{"compound": "CoNi2", "space_group": "I4/mmm", "system": "(001) in-plane biaxial strain of +1%, no out-of-plane cell relaxation", "method": "EAM (force field)", "lowest optical phonon at the zone centre (negative if imaginary) [cm⁻¹]": 152.0}
{"compound": "Ba2ReH7", "space_group": "Cm", "system": "-0.8% biaxial strain parallel to (001)", "method": "GGA-PBEsol", "energy relative to the unstrained cell [meV/atom]": 0.411, "mean in-plane stress, positive in tension [GPa]": -0.592}
{"compound": "Fr2AgBiBr6", "space_group": "Fm-3m", "method": "r2SCAN+D3(BJ)-ATM", "volume [Å³/atom]": 36.2}
{"compound": "GeO2", "space_group": "I41/amd", "method": "PET-OMAD-S (machine-learned potential)", "remark": "without LO-TO splitting", "top optical phonon [cm-1]": 790, "measured": "GeO2 (rutile-type, P42/mnm): highest zone-centre phonon 873 cm⁻¹ (300 K, micro-Raman spectroscopy)"}